Calculated properties

Within HSE06 hybrid DFT, CuInSiS4 [I-4] is found to have a theoretical E_gap of 2.76 eV.
InGeCrF6 [P3] (-0.75% uniaxial strain along [11-20]) was studied in r2SCAN+rVV10, where its frequency of the lowest Γ-point optical mode (negative values denote imaginary frequencies) equals 54.65 cm⁻¹.
TaMg3N3 [Cmcm] (+2% biaxial strain in the (100) plane, other dimensions held) was studied in DFT (PBEsol), where its frequency of the lowest Γ-point optical mode (negative values denote imaginary frequencies) equals 45.39 cm⁻¹.
Ca2SnO4 [Pbam] (-1.5% biaxial strain in the (001) plane) was studied in DFT (PBEsol) (remark: without LO-TO splitting), where its highest phonon wavenumber at q = 0 (without LO–TO splitting) equals 613 cm⁻¹.
Hf3CN [R3m] was studied in HSE06 hybrid DFT, where its theoretical E_gap equals 0.00 eV.
stannite ZnCu2SiTe4 [I-42m] (+1.5% uniaxial strain along [110], other dimensions held) was studied in DFT (PBEsol), where its frequency of the lowest Γ-point optical mode (negative values denote imaginary frequencies) equals 53.88 cm⁻¹.
Within PET-OMAD-S (machine-learned potential), AgV5 [Cmmm] is found to have an atomic volume of 13.5 Å³ per atom.
Within HSE06 hybrid DFT, Y3GdO4F4 [Cm] is found to have a theoretical E_gap of 6.52 eV.
RbKAuP [P21/m] was studied in BEEF-vdW, where its bulk modulus K equals 20 GPa.
wurtzite CdSe [P63mc] (+2% uniaxial strain along [1-100], other dimensions held) was studied in r2SCAN meta-GGA, where its mean nearest-neighbor separation equals 2.674 Å, its minimum first-shell distance around Cd equals 2.674 Å and its longest Cd–neighbour distance in the first coordination sphere equals 2.680 Å.
Within HSE06 hybrid DFT, Zn3Cd4S6Se [R3m] (at 3 GPa) is found to have a theoretical E_gap of 1.82 eV.
fluorite-type LuH2 [Fm-3m] was studied in HISS+SOC, where its atomic volume equals 10.5 Å³ per atom. As measured, LuH2 (Fm-3m) has a volume of 10.62 Å³/atom (diffraction).
Within r2SCAN meta-GGA, chalcopyrite CdSiSb2 is found to have an elastic constant C13 of 40.60 GPa, an elastic constant C33 of 69.74 GPa, an elastic constant C44 of 34.90 GPa, a Hill-averaged Poisson ratio of 0.283, a polycrystalline P-wave velocity of 4.045 km/s and a polycrystalline shear wave velocity of 2.224 km/s.
Zn2CdCaTe4 [R3m] was studied in MACE-MPA-0 (machine-learned potential), where its atomic volume equals 35.0 Å³ per atom.
Within LDA (VWN), ordered Ge0.5Sn0.5S [Amm2] (remark: doubtful: the gap is so narrow that the bands may be inverted) is found to have a directional harmonic mean hole mass ⟨1/mh*⟩⁻¹ of 0.154 m_0.
scheelite-type WBaO4 (started as I41/a) was studied in r2SCAN meta-GGA, where its a-axis length equals 5.653 Å, its unit-cell parameter c equals 12.66 Å, its D_calc equals 6.323 g/cm3, its mean nearest-neighbor separation equals 1.952 Å and its shortest distance between tungsten and a neighbouring atom equals 1.794 Å. Experimentally, it has a = 5.629, c = 12.728 Å (polycrystal, 97% dense, X-ray diffraction at room temperature) and a density of 6.4 g/cm³ (tetragonal).
Within MS-PBEl, AlLiTe2O8 [C2/m] is found to have an effective mass of electrons of 0.51 m_0.
Hf2NS [P63/mmc] was studied in SevenNet-0 (machine-learned potential), where its GH equals 66.25 GPa, its VRH Young's modulus equals 174.9 GPa, its elastic constant C11 equals 250.9 GPa, its elastic constant C12 equals 104.5 GPa, its elastic constant C13 equals 121.4 GPa and its elastic constant C33 equals 263.5 GPa.
Within PBEsol+D3, GaSrH5 [F-43m] is found to have a formation energy from the elements of -0.38 eV per atom.
ScMgS2 [R-3m] was studied in DFT-LDA, where its average DOS within approximately ±0.2 eV of the Fermi level equals 0.440 states/eV per atom and its avg. Fermi velocity vF equals 4.325 10⁵ m/s.
Within AM05, MoRuSi4C6 [P3m1] is found to have an average DOS within approximately ±0.4 eV of the Fermi level of 0.288 states/eV per atom.
Within DFT (PBEsol), AlGa2P2Sb [P3m1] is found to have an elastic constant C44 of 35.05 GPa, a Hill-averaged Poisson ratio of 0.268, a theoretical Vickers hardness (Hv, empirical model) of 5.847 GPa, a polycrystalline P-wave velocity of 5.366 km/s, a polycrystalline shear wave velocity of 3.022 km/s and an elastic Debye temperature θD of 352.7 K.
BiIn4Sb2Se [I-42m] (+2% biaxial strain in the (100) plane) was studied in r2SCAN meta-GGA (remark: without LO-TO splitting), where its highest phonon wavenumber at q = 0 (without LO–TO splitting) equals 163 cm⁻¹.
ScP [P63/mmc] was studied in DFT (PBEsol), where its formation energy from the elements equals -1.50 eV per atom. Measurements on ScP (Fm-3m) find a formation enthalpy of -343 kJ/mol (298 K, Knudsen effusion at 1767-2209 K).